DFT results

compound, symmetry, case, functional, remark, result, expt.
orthorhombic Y₃Al₅N₈, "Cmm2, orthorhombic", -, PW91, -, hole eff. mass (directional harmonic avg.) 0.439 m_0, -
rhombohedral NiAg, "R3̄m, rhombohedral", -, DFT-PBE, doubtful, "near-Fermi-level density of states (DOS, window half-width ≈ 0.2 eV) 0.997 states/eV per atom", -
monoclinic HfNb₅N₆, "C2/m, monoclinic", uniaxially strained by -1.5% along [100], SevenNet-0 (machine-learned potential), -, average volume per atom 11 Å³/atom, -
H, I4/mmm, -, DFT (LDA), -, calculated E_g (direct) 9.063 eV, H2 (P63/mmc): band gap 14.5 eV (vacuum-ultraviolet absorption)
wurtzite SiC, -, biaxially strained by -0.75% in the (101̄0) plane, GW (G0W0@PBEsol), -, calculated energy gap 3.1 eV, "unstrained SiC (2H, P63mc): band gap 3.2 eV"
Ge2ZrNbO6, P4/mmm, -, DFT (LDA), -, theoretical density 5.482 g/cm³; avg. NN distance r_NN 2.139 angstrom; lattice parameter along the a axis 4.012 angstrom; cell length c 8.003 angstrom; average distance from the Nb site to its 6 nearest neighbors 1.985 angstrom, -
orthorhombic Hf₂VRh, "Cmmm, orthorhombic", -, DFT-PBEsol, -, "near-Fermi-level density of states (DOS, window half-width ≈ 0.4 eV) 1.021 states/eV per atom; spin polarization near the Fermi level -16.47 %; largest atomic spin magnetic moment 1.008 μB", -
cubic Ca₃BiCl₃, "Pm3̄m, cubic", -, DFT-r2SCAN, -, average volume per atom 31 Å³/atom, -
HfGe3O8, Immm, on the lattice of TiGe3O8, DFT-HSE06, -, calculated energy gap 3.7 eV, -
Al3P2As, Imm2, +2% uniaxial strain along [001], DFT-PBEsol, -, lattice parameter along the a axis 3.894 angstrom; lattice parameter b 11.67 angstrom; cell length c 5.646 angstrom; theoretical density 2.819 g/cm³; avg. NN distance r_NN 2.388 angstrom; min. As–1NN distance 2.446 angstrom, -
trigonal CoRhAl, "P3m1, trigonal", -, DFT-PBEsol, -, calculated energy gap 0.0 eV, -
SiO2, I41/amd, -2.4% uniaxial strain along [100], BKS (force field), -, E_strain 8.167 meV atom⁻¹; uniaxial stress (tension positive) -13.46 GPa, -